First-principles data

Mg$_3$Dy (Fm-3m)
functional: rMS-RPBEl
remark: not the ground state
volume: 25.8 Å³ per atom
experiment: volume 24.27 Å³/atom (diffraction)

CrNi$_3$ (Pmmm), +1% biaxial strain parallel to (001)
functional: GGA-PBEsol
volume: 10.6 Å³ per atom

InGa$_5$Te$_3$Se$_3$ (Cm), -0.5% biaxial strain parallel to (001)
functional: r2SCAN+D3(BJ)
volume: 28.4 Å³ per atom

rhombohedral perovskite LaAlO$_3$
functional: r²SCAN
volume: 10.9 Å³ per atom
experiment: volume 10.85 Å³/atom (diffraction)

Hg$_2$GeTe$_4$ (I-4), -2% biaxial strain parallel to (100)
functional: GGA-PBEsol
volume: 31.3 Å³ per atom

ordered Hf$_{0.75}$Ti$_{0.25}$O$_2$ (I-42m)
functional: HISS+SOC
volume: 10.8 Å³ per atom

TiMnInC (P6$_3$mc)
functional: r²SCAN
volume: 14.4 Å³ per atom

CrNiF$_6$ (R-3), -1% biaxial strain parallel to (0001)
functional: HSE
volume: 12.1 Å³ per atom

PtF4 (I41md), +1.5% uniaxial strain along [110]
functional: PET-OMAD-S (machine-learned potential)
volume: 13.0 Å³ per atom
experiment: unstrained PtF4 (Fdd2): volume 12.71 Å³/atom (293 K, diffraction)

LaPtPdIn2 (P4/nmm)
functional: SevenNet-l3i5 (machine-learned potential)
volume: 23.0 Å³ per atom

CsRbAs$_2$O$_5$ (P1)
functional: GGA-PBEsol
volume: 19.1 Å³ per atom

Ge4Si5C3 (P3m1), +0.8% biaxial strain in the (0001) plane
functional: GGA-PBEsol
volume: 16.0 Å³ per atom

ordered Ta$_{0.5}$Nb$_{0.5}$CoAl$_2$ (P-4m2)
functional: OFR2
volume: 14.3 Å³ per atom

MgLa$_2$CoC (P4/mmm), at 6 GPa
functional: r²SCAN
volume: 20.4 Å³ per atom

Mn$_2$Rh$_3$Sb (P-3m1), +3% biaxial strain parallel to (0001)
functional: PET-OMat-S (machine-learned potential)
volume: 15.8 Å³ per atom

CaHgPH (P63mc)
functional: r²SCAN
volume: 18.9 Å³ per atom